Simulation summary

Q: What does DFT (PBE) give for Mn$_{5}$O$_{8}$ [C2/m]?
A: The max. atomic moment is 3.58 μB, the saturation magnetization is 0.09 T, the magnitude of the spin polarisation P at the Fermi energy is 100 % and the min(E$_{non}$-FM) − E$_{FM}$ is -108 meV per magnetic atom.
Experiment gives it an ordered moment of 3.8 μB (for Mn, give or take 0.2, the largest of three sites, at 9 K, by neutron diffraction, on a powder).

Q: What does r²SCAN+rVV10 give for MnFePt2 [P4/mmm]?
A: The average volume per atom is 14.1 Å^3/atom.

Q: What does HSE06 hybrid DFT give for Ac$_{2}$BaS$_{4}$ [I-42d]?
A: The calculated bandgap energy is 3.37 eV.

Q: What does r2SCAN meta-GGA give for HfOsP [P-62m]?
A: The average volume per atom is 15.0 Å^3/atom.

Task: estimate the r2SCAN meta-GGA result for BaZn2(PO4)2 [R-3].
Answer: crystal density 4.81 g/cm3 and atomization energy per atom 5.14 eV per atom

Q: What does r2SCAN meta-GGA give for NiMg$_{4}$SiH$_{4}$ [Pmm2]?
A: The average volume per atom is 12.8 Å^3/atom.

Q: What does HSE06 hybrid DFT give for RhNa$_{4}$H$_{5}$ [I4]?
A: The calculated bandgap energy is 0.00 eV.

Q: What does HSE06 hybrid DFT give for SnBa$_{2}$ [Fm-3m]?
A: The calculated smallest direct band-gap energy E$_{g}$,dir is 0.53 eV.